Computed values

Compound, Space group, Case, Functional, Remark, top zone-centre optical mode [cm⁻¹], expt.
YScCu2Ge2, P3m1, on the lattice of YScAu2Ge2, SevenNet-l3i5 (machine-learned potential), without LO-TO splitting, 162, -
Cd₄SSe₂Te, "P4̄m2, no. 115", -, PET-MAD-S 1.6 (machine-learned potential), without LO-TO splitting, 244, -
TeSe₂, "C2, no. 5", +0.8% strain applied along the [010] axis, r²SCAN+D3(BJ), without LO-TO splitting, 198, -
LuBS3, C2/m, -, PET-OMAD-S (machine-learned potential), without LO-TO splitting, 684, -
RbH2SI, Pmma, -, DFT (PBEsol), without LO-TO splitting, 2361, -
BaCoIn₃ intermetallic, "Pm3̄m, no. 221", -, hybrid DFT (HSE06), without LO-TO splitting, 255, -
Mg2IrCu3, R-3m, -, hybrid DFT (HSE06), without LO-TO splitting, 319, -
Ni2SiO4, Fd-3m, "+1.6% biaxial strain in the (110) plane, other dimensions held", Hartree-Fock, without LO-TO splitting, 879, unstrained Ni2SiO4 (Fd-3m): highest zone-centre phonon 848 cm⁻¹ (Raman)
cadmium manganese sulfide Cd₂MnS₃, "P6₃mc, no. 186", "(112̄0) biaxial strain, ε = +2%", hybrid DFT (HSE06), not the ground state; without LO-TO splitting, 317, -
ZrPt₄Sn intermetallic, "F4̄3m, no. 216", -, DFT (r2SCAN), without LO-TO splitting, 264, -
Hf4ZnGa, I422, -, DFT (PBEsol), without LO-TO splitting, 278, -
TiV₂Mo intermetallic, "Fm3̄m, no. 225", -, PET-OMAD-S (machine-learned potential), without LO-TO splitting, 283, -